0.8 µm of AlAs, doped to 5e15 cm⁻³ was studied in DFT-PBEsol, where its energy relative to the constituent binaries equals 0.0 meV per atom.
Within DFT-r2SCAN, IrGa2 (Fm-3m) is found to have a magnetic moment of 0.00 μB per atom.
Sc$_2$CF$_2$ (P$\bar{3}$m1) was studied in DFT-r2SCAN, where its bulk modulus K equals 70 GPa.
The (10-110) surface of FeRu4Si5 (R-3m) was studied in RPBE, where its hydrogen adsorption energy calculated with the RPBE functional equals -0.12 eV, its ΔE$_{ads}$(CH$_3$) at the RPBE level equals 1.01 eV and its relative adsorption energy E$_{ad}$(H) − E$_{ad}$(CH$_3$) at the RPBE level equals -1.12 eV.
PaCsO$_3$(311) surface (Fd$\bar{3}$m) was studied in r²SCAN+rVV10, where its surface formation energy equals 1.13 J m-2.
ZB-Ga$_3$InN$_4$ of thickness 10 µm with 1 × 10¹⁶ dopants per cm³ was studied in Quantum ESPRESSO (PBE), where its breakdown voltage V$_B$ equals 104 V, its common logarithm of the tunnelling current at the onset of breakdown equals -2.39 A/cm² and its threshold energy for hole-initiated impact ionization equals 1.73 eV.
Within DFT-r2SCAN, CoFeLuGe$_2$ (I$\bar{4}$m2) is found to have a ρ$_{calc}$ of 9.10 g/cm³, a cohesive energy of the solid of 4.71 eV/atom and a total density of states (TDOS) at E$_F$ of 0.387 per eV per atom.
Within VASP (PBEsol), silicon doped with 1.5×10¹³ cm⁻³ of gallium at a strain of +0.42% is found to have an E$_B$ of 41.4 meV and a freeze-out temperature of 50.2 K.
Within DFT-r2SCAN, TaSbO4 (C2/c) is found to have an atomic volume of 13.7 Å^3/atom. When TaSbO4 (Pnna) is measured, the volume is 13.37 Å³/atom (diffraction).
Within DFT-r2SCAN, the (100) surface of BaSm$_2$PtO$_5$ (P4/mbm) is found to have a surface formation energy of 1.54 J m-2.
Within r²SCAN+rVV10, SnNbSb(100) surface (Fmmm) is found to have a surface formation energy of 1.45 J m-2.
SnS grown in a hydrogen ambient (10^−2.5 bar, 600 °C, anion share 1) with Li at a doping level of 10^20.2 cm⁻³ and given a post-growth anneal at 275 °C was studied in VASP (PBEsol with hybrid band edges) (remark: hydrogen from H2 or its compound with the anion, whichever gives it the lower chemical potential), where its log10 of the hole concentration in cm⁻³ equals 20.20, its acceptor energy level equals 0.00139 eV, its log₁₀ solid solubility (cm⁻³) equals 20.22 and its supersaturation of the dopant equals -0.00812 eV.
Within the study of a defect (r²SCAN+rVV10, against HSE06's band edges), a H interstitial defect (H$_{\mathrm{i}}$) in ZnErCsSe$_3$ (Cmcm) is found to have a formation energy of H_i⁺ at the VBM of 0.58 eV and a ΔH$_f$ of the defect at E$_F$ = E$_{VBM}$ + E$_g$/2 in its most favorable growth limit of 2.11 eV.
Within DFT-r2SCAN, La2Ru2Al (Cmce) is found to have an atomic volume of 22.1 Å^3/atom.
Within r²SCAN+rVV10, HfTlSeS(0001) surface (P3m1) is found to have a surface formation energy of 0.30 J m-2.
Within DFT-r2SCAN, Pd$_2$BaSi(010) surface (Cmcm) is found to have a surface formation energy of 0.79 J m-2.